Task: estimate the GGA-PBEsol result for LuZn₂Ga (No. 63).
Answer: enthalpy of formation -0.43 eV atom⁻¹

Task: estimate the BEEF-vdW result for Mo₄Au₃O₁₂ (No. 204) (remark: doubtful: it includes the strain energy of another functional's geometry).
Answer: enthalpy of formation -1.25 eV atom⁻¹

Task: estimate the GGA-PBEsol result for Sn₅C₄O (No. 166).
Answer: enthalpy of formation 0.75 eV atom⁻¹

Task: estimate the GGA-PBEsol result for KSb (P21/c).
Answer: enthalpy of formation -0.42 eV atom⁻¹
As measured, KSb (P21/c) has a formation enthalpy of -82.42 kJ/mol (298.15 K, National Bureau of Standards selected value).

Task: estimate the HSE result for Zr6FeZn5 (Immm) (remark: doubtful: it includes the strain energy of another functional's geometry).
Answer: enthalpy of formation -0.20 eV atom⁻¹

Q: What does SevenNet-l3i5 (machine-learned potential) give for Hf₃Ga₅ (No. 47)?
A: The enthalpy of formation is -0.43 eV atom⁻¹.

Task: estimate the rev-vdW-DF2 result for Sc₂CuInO₅ (No. 156).
Answer: enthalpy of formation -2.40 eV atom⁻¹

Task: estimate the HSE result for YNiAl₄Si₂ (No. 166).
Answer: enthalpy of formation -0.51 eV atom⁻¹

Q: What does GGA-PBEsol give for MgPbSnTe₃ (No. 156)?
A: The enthalpy of formation is -0.48 eV atom⁻¹.

Q: What does mBEEF give for MgHf₂Ni₄Al (No. 164) (remark: doubtful: it includes the strain energy of another functional's geometry)?
A: The enthalpy of formation is -0.53 eV atom⁻¹.

Task: estimate the rev-vdW-DF2 result for MgSnSi₂O₆ (No. 148) (R3 order with 75% unlike pairs).
Answer: enthalpy of formation -2.48 eV atom⁻¹

Task: estimate the rev-vdW-DF2 result for Fe₆SiC₂F₆ (No. 162) (remark: doubtful).
Answer: enthalpy of formation -0.84 eV atom⁻¹

Q: What does GGA-PBEsol give for TiMoMn₄ (No. 216)?
A: The enthalpy of formation is -0.19 eV atom⁻¹.

Q: What does MS2 give for Ge₂SnTe₄ (No. 12) (remark: doubtful: it includes the strain energy of another functional's geometry)?
A: The enthalpy of formation is -0.09 eV atom⁻¹.

Q: What does revTPSS give for baddeleyite TiO₂ (remark: doubtful: it includes the strain energy of another functional's geometry)?
A: The enthalpy of formation is -2.98 eV atom⁻¹.
When TiO2 (rutile, P42/mnm) is measured, the formation enthalpy is -218 kcal/mol (298 K).

Task: estimate the GGA-PBEsol result for Cs₂Cd₂SbBi (No. 99).
Answer: enthalpy of formation -0.38 eV atom⁻¹